Simulation summary

LDA gives a two-dimensional (2D) nanosheet of monoclinic hafnium titanium tin sulfide (HfTiSnS6) [Cm, #8] (1 layer) a computed lowest direct band-gap energy E_dir of 0.826 eV.
r²SCAN gives the (001) surface of orthorhombic lithium oxide (LiO) [Pnma, #62] (9.2 Å film) a computed lowest direct band-gap energy E_dir of 3.040 eV. Experiment gives bulk LiO (P63/mmc) an optical gap of 3.0 eV (powder, 295 K, UV/Vis diffuse reflectance).
HSE gives the (001) surface of orthorhombic BaAg2GeS4 [I222, #23] (8.0 Å film) a computed lowest direct band-gap energy E_dir of 2.810 eV.
rev-vdW-DF2 predicts that the (100) surface of Li2SrSnSe4 [I-42m] (10.5 Å film) has a computed lowest direct band-gap energy E_dir of 1.939 eV.
HSEsol gives a two-dimensional (2D) nanosheet of monoclinic Hf2Sn3S9Se [Cm, #8] (2 layers) a computed lowest direct band-gap energy E_dir of 2.054 eV.
HSE predicts that rhombohedral TlO3Cl [R3m, #160] (remark: doubtful: it relaxed to a cell whose proportions differ from the given one's by over 8%) has a computed lowest direct band-gap energy E_dir of 5.753 eV.
HSE predicts that the (110) surface of thortveitite-type Sc2Ge2O7 (10.3 Å film) has a computed lowest direct band-gap energy E_dir of 5.932 eV.
HSE03 predicts that the (010) surface of monoclinic Pb4SnSTe4 [Cm, #8] (9.1 Å film) has a computed lowest direct band-gap energy E_dir of 1.204 eV.
HSE06+D3 gives trigonal InSiTe3 [P-31m, #162] a computed lowest direct band-gap energy E_dir of 1.321 eV and a direction-averaged hole mass m_h (harmonic mean) of 0.386 m0.
LDA gives the (110) surface of orthorhombic AgIn2SbTe2 [Cmc21, #36] (13.7 Å film) a computed lowest direct band-gap energy E_dir of 0.334 eV.
HSE gives rhombohedral In2O3 a computed lowest direct band-gap energy E_dir of 2.781 eV. Experimentally, In2O3 (Ia-3) has an optical gap of 3.75 eV (direct, undoped).
HSE gives the (11-20) surface of hexagonal zinc molybdenum nitride (ZnMoN2) [P63mc, #186] (7.2 Å film) a computed lowest direct band-gap energy E_dir of 0.758 eV.